Calculations on RbZnCO₃F (P6̄m2) with DFT (LDA) yield a conduction-band effective mass of 0.37 mₑ.

With PET-OMat-S (machine-learned potential), we obtain for Ti₂ZnN MAX phase a formation energy from the elements of -1.06 eV atom⁻¹.

Calculations on MnNiSi (P63/mmc) (at 1.5 GPa) with DFT (PBEsol) yield a density of states within about 0.2 eV of the Fermi energy of 0.610 states/eV per atom, a spin polarization ratio near the Fermi energy of -9.11 %, a largest atomic spin magnetic moment of 2.243 Bohr magnetons, a magnetocrystalline anisotropy energy (positive for an easy axis) of -0.001 meV per atom, a Ku of -0.012 MJ/m³ and an orbital magnetic moment of the most magnetic element of 0.011 Bohr magnetons.

Calculations on BaTiV₂O₈ (P3̄m1) with LDA+U yield a calculated minimum vertical band gap of 2.360 eV.

Calculations on C4H10F4GeS2 (P21/c) (at 6 GPa) with GW (G0W0@r2SCAN) yield a calculated band gap Eg of 7.47 eV.

With DD-r2SCANH, we obtain for RbAlAsH (P6₃mc) a calculated band gap Eg of 3.17 eV.

Calculations on C10H6Tl2F4N4 (C2/m) (at 1 GPa) with rVV10 yield a lowest optical-branch frequency at the BZ center (negative for an imaginary mode) of 14.76 cm-1.

Calculations on Sr2MnWO6 (P21/c) with PBEsol+DMFT (remark: not the ground state) yield a largest screened d-shell local moment in the paramagnetic phase of 4.762 Bohr magnetons and a max. d-shell μ_inst of 4.786 Bohr magnetons.

In experiments on Ba3Nb2O8 (R-3m) at ambient pressure, the volume is 17.29 Å³/atom (diffraction). With DFT (r2SCAN), we obtain for palmierite-type Ba3Nb2O8 (R-3m) (at 3 GPa) a cell volume per atom of 16.7 Å³ per atom.

Calculations on BaLaMn₂S₅ (P4/mmm) (+0.75% biaxial strain in the (001) plane) with vdW-DF-cx yield a calculated band gap Eg of 0.00 eV.

With rVV10, we obtain for C5H5BO4 (P21/c) (-1.2% biaxial strain in the (001) plane) an orientationally averaged effective hole mass (harmonic average) of 2.242 mₑ, an energy relative to the unstrained structure of 0.356 meV per atom and a mean biaxial stress (tension positive) of -0.506 GPa.

Calculations on CsK₂I₃ (P3̄m1) with AM05 yield an orientationally averaged effective hole mass (harmonic average) of 1.333 mₑ, a G_VRH of 4.84 GPa, a polycrystalline Young's modulus (Hill) of 12.33 GPa, an elastic stiffness constant C11 of 14.86 GPa and an elastic stiffness constant C12 of 5.19 GPa.

Calculations on Pb₂YNbO₆ (C2/m) (+0.8% biaxial strain in the (001) plane) with PET-OMat-S (machine-learned potential) yield a cell volume per atom of 14.9 Å³ per atom.

Calculations on HfCl₂ (Fmm2) (on the lattice of TiCl2) with DFT (LDA) yield a calculated band gap Eg of 0.50 eV.

Calculations on AuAgNi₂In (R3m) with PBEsol+DMFT yield a largest screened d-shell local moment in the paramagnetic phase of 0.550 Bohr magnetons, a max. d-shell μ_inst of 1.019 Bohr magnetons and a mass enhancement factor of 2.431.

Calculations on C₄H₆I₂N₂Zn (Cmcm) (at 4 GPa) with HSE06+D3 yield a calculated minimum vertical band gap of 4.622 eV.